Simulation summary

1. ordered In0.5Al0.5P0.75As0.25 in R3m, No. 160, +3% biaxial strain in the (0001) plane: DFT (LDA) softest optical mode frequency at q = 0 (negative if unstable) 42.19 cm-1
2. Mn2CoGa in F-43m, No. 216, +2.4% biaxial strain in the (111) plane: DFT-PBEsol (remark: doubtful) total magnetic moment per atom 0.5 μB per atom [measured: unstrained Mn2CoGa (F-43m): saturation moment per atom = 0.5125 μB (polycrystal, 5 K, SQUID VSM magnetisation)]
3. ordered Hf0.5Zr0.5RuSb in P-4m2, No. 115, +2.4% uniaxial strain along [110]: DFT-PBEsol density of electronic states g(E) within roughly 0.2 eV on either side of the Fermi level 1.312 states/eV per atom, energy relative to the unstrained structure 5.328 meV atom⁻¹, uniaxial stress (+ tensile, − compressive) 3.469 GPa
4. HfNi5 in Cmmm, No. 65, +3% biaxial strain in the (100) plane: DFT-HSE06 softest optical mode frequency at q = 0 (negative if unstable) 117.4 cm-1
5. Co3Al2Ge2 in Immm, No. 71, +0.5% biaxial strain in the (100) plane: DFT-r2SCAN softest optical mode frequency at q = 0 (negative if unstable) 109.3 cm-1
6. Bi2VSbO8 in I-4, No. 82, at 20 GPa: DFT-r2SCAN static dielectric constant κ 48
7. Ba3Sc2Cu2O5S2 in I4/mmm, No. 139, -0.75% uniaxial strain along [001]: DFT-PBEsol volume per atom 16 Å3/atom
8. W2NbB2 in P4/mbm, No. 127: MS1 ΔHf -0.3 eV atom⁻¹